Ti6O (P-31c), +1% biaxial strain in the (0001) plane | GFN1-xTB (tight binding) | average volume per atom 16.0 A^3/atom [measured: unstrained Ti6O (P-31c): volume 15.49 Å³/atom (diffraction)]
MgScPt4Ga2 (Amm2) | r²SCAN | average volume per atom 16.3 A^3/atom
Ag2AlGaO4 (R-3m) | r²SCAN | average volume per atom 11.5 A^3/atom
B2 PdIn, -1.5% biaxial strain in the (111) plane | HSE | average volume per atom 17.3 A^3/atom
Zr4Pt2NiPd (Pm) | PET-MAD-S 1.6 (machine-learned potential) | average volume per atom 18.6 A^3/atom
SrCa2Cu9 (R-3m), -2% biaxial strain in the (0001) plane | PET-OMat-S (machine-learned potential) | average volume per atom 16.4 A^3/atom
Li2PbSn (F-43m) | SevenNet-0 (machine-learned potential) | average volume per atom 24.1 A^3/atom
tetragonal perovskite SRO (I4/mcm) | BEEF-vdW | average volume per atom 12.7 A^3/atom [measured: SrRuO3 (Pnma): volume 12.08 Å³/atom (diffraction)]
ZrTeSe4 (C2/m) | HSE06+D3 | average volume per atom 27.1 A^3/atom
Ti2TaNbCo2Al10 (I4/mmm) | GAM | average volume per atom 14.9 A^3/atom
Ni5In (Cmmm), spins ferromagnetic | r²SCAN (remark: doubtful) | average volume per atom 12.0 A^3/atom
In4Al2Sb3As3 (P3m1) | PET-MAD-S 1.6 (machine-learned potential) | average volume per atom 29.7 A^3/atom